| formula | space group | system | method | remark | volume per atom [Å3/atom] | experiment |
|---|---|---|---|---|---|---|
| Ba4SnF10 | I4/m | - | PBEsol | - | 18.6 | - |
| tetragonal Mg$_{4}$RuAu$_{3}$ | P4/mmm | - | PET-OMat-S (machine-learned potential) | - | 17.3 | - |
| YScN2 | C2/m | -3% uniaxial strain along [010] | r²SCAN | - | 12.9 | - |
| cubic PtLi$_{7}$ | Fm-3m | (001) in-plane biaxial strain of +1% | MS-B86bl | - | 15.7 | - |
| rhombohedral Co$_{2}$Cu$_{5}$Al | R-3m | uniaxial strain ε = -1.5% along [0001] | MACE-MPA-0 (machine-learned potential) | - | 12.0 | - |
| Hf2SnSSe5 | P3m1 | +2% biaxial strain in the (0001) plane | rev-vdW-DF2 | - | 25.7 | - |
| CeAu2Si2 | I4/mmm | - | PBEsol | - | 18.4 | volume 19.16 Å³/atom (diffraction) |
| tetragonal Ir$_{4}$CoAl$_{5}$ | P4/mmm | (001) in-plane biaxial strain of +2.4% | r²SCAN | - | 13.4 | - |
| tetragonal Pb$_{2}$Cu$_{2}$CoO$_{2}$S$_{2}$ | I4/mmm | - | PBEsol | - | 15.4 | - |
| tetragonal ordered LiAl$_{0.5}$Ga$_{0.5}$Se$_{2}$ | I-4 | - | PET-OMAD-S (machine-learned potential) | - | 22.9 | - |
| monoclinic C$_{3}$Cl$_{3}$N$_{3}$ | C2/c | 8 GPa | SevenNet-0+D3(BJ) (machine-learned potential) | - | 12.8 | C3Cl3N3 (Pmmn) at ambient pressure: volume 21.63 Å³/atom (diffraction) |
| VWNb$_2$S$_8$ | Cmmm | - | r²SCAN | - | 19.5 | - |
| Kr | Fm-3m | at 8 GPa | LDA | - | 26.5 | - |
| hexagonal Nb$_{2}$RuAl$_{3}$ | P6$_{3}$/mmc | - | r²SCAN | - | 15.5 | - |
| monoclinic Ti$_{2}$Sn$_{3}$S$_{5}$Se$_{5}$ | Cm | - | r2SCAN+D3(BJ) | - | 23.2 | - |
| Cu2In3Bi | Fmm2 | - | r²SCAN | - | 20.8 | - |
| MnP-type zirconium monotelluride | - | 2 GPa | r²SCAN | - | 24.3 | ZrTe (Pnma) at ambient pressure: volume 24.20 Å³/atom (293 K, diffraction) |
| L10 CoPt | - | - | LDA | - | 12.6 | volume 13.34 Å³/atom (diffraction) |
| tetragonal Ag$_{2}$TlNbO$_{4}$ | I-42m | - | r²SCAN | doubtful: it relaxed to a cell whose proportions differ from the given one's by over 8% | 16.7 | - |
| rhombohedral Ga$_{2}$S$_{2}$Te | R-3m | (0001) in-plane biaxial strain of -3% | r2SCAN+D3(BJ) | - | 20.6 | - |
| tetragonal Rh$_{3}$Cd$_{2}$In | P4/mmm | - | PBEsol | - | 16.0 | - |
| rhombohedral ordered Cs$_{2.5}$Li$_{0.5}$Sb$_{0.5}$As$_{0.5}$ | R3m | - | PET-OMat-S (machine-learned potential) | - | 45.5 | - |
| monoclinic Cu$_{2}$HgPbSeTe$_{3}$ | Cm | - | N12 | - | 29.4 | - |
| orthorhombic Nb$_{2}$Ru$_{3}$IrCo$_{2}$ | Pmm2 | - | BEEF-vdW | - | 14.1 | - |